Computed values

- lanthanum copper gallium oxide (La₇Cu₈GaO₁₆) (P1̄, #2): r²SCANh volume per atom 17.3 Å³ per atom
- T2-MgAl₂C₂: DFT (r2SCAN) volume per atom 11.3 Å³ per atom [expt.: volume 11.49 Å³/atom (298 K, diffraction)]
- scandium mercury nitride (Sc₃Hg₂N₂) (R3̄m, #166): r²SCAN+rVV10 volume per atom 15.7 Å³ per atom
- ordered Bi₂Te₀.₅Se₂S₀.₅ (R3̄m, #166): r²SCAN+rVV10 volume per atom 29.5 Å³ per atom
- CsTh₂Te₂S (P3̄m1, #164): DFT (r2SCAN) volume per atom 34.0 Å³ per atom
- barium mercury telluride (Ba₁₃Hg₂Te₁₃) (I4/mmm, #139): DFT (r2SCAN) volume per atom 42.8 Å³ per atom
- Hf₄Ti₄C₅As₂ (Pmma, #51): DFT (r2SCAN) volume per atom 13.7 Å³ per atom
- Li2LaBC2 (I4/mmm): DFT (r2SCAN) volume per atom 12.7 Å³ per atom